Simulation summary

Ca₃Sc₂O₇ (No. 139)
functional: MACE-MPA-0 (machine-learned potential)
remark: without LO-TO splitting
maximum zone-center phonon frequency (no LO-TO splitting): 621 cm^-1

SiC (No. 156), ε_[112̄0] = -1.5%, uniaxial
functional: Vashishta (force field)
remark: without LO-TO splitting
maximum zone-center phonon frequency (no LO-TO splitting): 1035 cm^-1
expt.: unstrained SiC (3-layer polytype, F-43m): highest zone-centre phonon = 795 cm⁻¹ (Raman)

K₂AuBr₂Cl₂ (No. 65), -1.5% (001) biaxial strain
functional: DFT (r2SCAN)
remark: without LO-TO splitting
maximum zone-center phonon frequency (no LO-TO splitting): 268 cm^-1

Ti4S7O (P1)
functional: MACE-MPA-0 (machine-learned potential)
remark: doubtful; without LO-TO splitting
maximum zone-center phonon frequency (no LO-TO splitting): 677 cm^-1

SrCu2 (P6/mmm)
functional: DFT-LDA
remark: without LO-TO splitting
maximum zone-center phonon frequency (no LO-TO splitting): 197 cm^-1

Fe2P-type Pd₂Ge, under biaxial strain of -3% in the (0001) plane, other dimensions fixed
functional: DFT (r2SCAN)
remark: without LO-TO splitting
maximum zone-center phonon frequency (no LO-TO splitting): 279 cm^-1

LiCuInAlTe₄ (No. 82), uniaxial strain ∥ [110]: +3%, transverse dimensions constant
functional: DFT (r2SCAN)
remark: without LO-TO splitting
maximum zone-center phonon frequency (no LO-TO splitting): 330 cm^-1

LaZrB4 (P6/mmm)
functional: PET-OMAD-S (machine-learned potential)
remark: without LO-TO splitting
maximum zone-center phonon frequency (no LO-TO splitting): 786 cm^-1

ordered WS₀.₇₅Se₁.₂₅ (No. 156), +1.2% (0001) biaxial strain
functional: rVV10
remark: without LO-TO splitting
maximum zone-center phonon frequency (no LO-TO splitting): 389 cm^-1

O1-NiO₂ (No. 164), ε_[11̄00] = -0.8%, uniaxial
functional: r²SCAN+D3(BJ)
remark: without LO-TO splitting
maximum zone-center phonon frequency (no LO-TO splitting): 686 cm^-1

ScHfRuFe (F-43m)
functional: MACE-MPA-0 (machine-learned potential)
remark: without LO-TO splitting
maximum zone-center phonon frequency (no LO-TO splitting): 236 cm^-1

Sn₂GePb₅ (No. 35)
functional: DFT (r2SCAN)
remark: without LO-TO splitting
maximum zone-center phonon frequency (no LO-TO splitting): 185 cm^-1

Rb₂PoCl₆ (No. 225)
functional: DFT-LDA
remark: without LO-TO splitting
maximum zone-center phonon frequency (no LO-TO splitting): 304 cm^-1

ScTaO₄ (No. 65)
functional: DFT-LDA
remark: without LO-TO splitting
maximum zone-center phonon frequency (no LO-TO splitting): 832 cm^-1

Rh₃NiGa₂ (No. 164)
functional: PET-OMat-S (machine-learned potential)
remark: without LO-TO splitting
maximum zone-center phonon frequency (no LO-TO splitting): 232 cm^-1

Cd₅HgSe₄Te₂ (No. 156)
functional: DFT-LDA
remark: without LO-TO splitting
maximum zone-center phonon frequency (no LO-TO splitting): 200 cm^-1